## Ti2Nb3Fe10Sn5 in I4/mmm
r²SCAN results
total magnetic moment per atom: 0.00 μB/atom

## BiScO$_{2}$ in R$\bar{3}$m, rhombohedral
r2SCAN+rVV10 results
volumetric mass density: 7.51 g/cm3
atomisation energy per atom: 5.71 eV per atom
DOS(E$_{F}$): 0.114 per eV per atom

## Mn$_{3}$Zn in P4/nmm, tetragonal
r²SCAN results
modulus of rigidity (G): 54 GPa
modulus of elasticity in tension: 133 GPa

## Y$_{5}$Pt$_{2}$Bi in I4/mcm, tetragonal
r²SCAN results
modulus of rigidity (G): 24 GPa
modulus of elasticity in tension: 64 GPa

## PtTiSF$_{6}$ in Pmmn, orthorhombic
r2SCAN+U+rVV10 results
calculated bandgap: 0.00 eV

## Pd$_{6}$Hg$_{9}$ZnTe$_{2}$ in P$\bar{4}$m2, tetragonal
r2SCAN+rVV10 results
formation enthalpy: -0.20 eV per atom

## ZnMo$_{2}$O$_{7}$ in C2, monoclinic
r²SCAN results
total magnetic moment per atom: 0.00 μB/atom

## PbMnO3 in R-3c
r2SCAN+U+rVV10 results
formation enthalpy: -1.59 eV per atom

## Sc$_{3}$BSe$_{6}$ in P$\bar{1}$, triclinic
r2SCAN+rVV10 results
volumetric mass density: 4.52 g/cm3
formation energy with respect to competing phases: 78 meV per atom
atomisation energy per atom: 4.97 eV per atom

## Ga8Si in Cmce
r²SCAN results
formation enthalpy: 0.07 eV per atom

## Sr$_{7}$LaGe$_{2}$V$_{6}$O$_{24}$ in R$\bar{3}$m, rhombohedral
r²SCAN results
average volume per atom: 11.3 A^3/atom

## RePdP$_{2}$ in C2/m, monoclinic
r2SCAN+rVV10 results
volumetric mass density: 9.44 g/cm3
formation energy with respect to competing phases: 178 meV per atom
atomisation energy per atom: 5.17 eV per atom
DOS(E$_{F}$): 0.30 per eV per atom

## Mn2Si in P4/nmm
r²SCAN results
formation enthalpy: -0.27 eV per atom

## LaSnTaO$_{6}$ in P2$_{1}$/c, monoclinic
r2SCAN+rVV10 results
volumetric mass density: 7.50 g/cm3
formation energy with respect to competing phases: 9 meV per atom
atomisation energy per atom: 6.70 eV per atom

## BaYAgTe$_{3}$ in Cmcm, orthorhombic
an optimally tuned hybrid (PBE-based, with a spin-orbit correction) results
calculated difference between the minimum direct gap and the fundamental gap with the optimally tuned hybrid functional: 0.39 eV

## Mg$_{6}$Ti$_{8}$N$_{7}$ in P$\bar{3}$1m, trigonal
r²SCAN results
average volume per atom: 13.2 A^3/atom

## TbInZrS$_{5}$ in C2/m, monoclinic
r2SCAN+rVV10 results
formation enthalpy: -1.66 eV per atom

## CoNiSi in Pnma, double counting: fixed, bands: r2scan, kelvin: 600
r2SCAN+DMFT at 600 K with a fixed double counting results
magnetic-ion share of the DMFT DOS at the gap edge where that share is smaller (0 if gapless or if a wide band sets the gap): 0.00 %

## Co$_{3}$ZnGa$_{3}$ in Pmma, orthorhombic
r²SCAN results
calculated bandgap: 0.00 eV

## Fe$_{7}$Al$_{27}$N$_{34}$ in C222, orthorhombic
r2SCAN, by a search for non-collinear orders results
net magnetic moment (non-collinear calculation): 1.58 μB per formula unit

## TiNb$_{2}$O$_{4}$ in P1, triclinic
r2SCAN+U results
formation enthalpy: -2.69 eV per atom

## LiPN2 in I-42d
r2SCAN+rVV10 results
average volume per atom: 9.2 A^3/atom
expt.: volume = 9.31 Å³/atom (diffraction)

## Sc$_{4}$C$_{2}$SBrCl in P6$_{3}$mc, hexagonal
r²SCAN results
total magnetic moment per atom: 0.00 μB/atom

## Cu$_{3}$AsTe$_{4}$ in P$\bar{4}$3m, cubic
r2SCAN+rVV10 results
B$_{0}$: 60 GPa